DFT results

Cr3KSiO8 [Cm] | PBEsol | formation energy -2.19 eV per atom
Fe2BaO4 [Cmc21] | r2SCAN | volume 15.4 Å³ per atom; vs experimental value: volume = 15.47 Å³/atom (diffraction)
Mn3Ba2As3F [P4/mmm] | r2SCAN+rVV10 | density 5.65 g/cm³ | energy above competing phases 10 meV/atom | cohesive energy 4.31 eV/atom
Bi2LaLiCs2 [P-4m2] | r2SCAN | density 5.25 g/cm³ | energy above competing phases 2 meV/atom | cohesive energy 2.72 eV/atom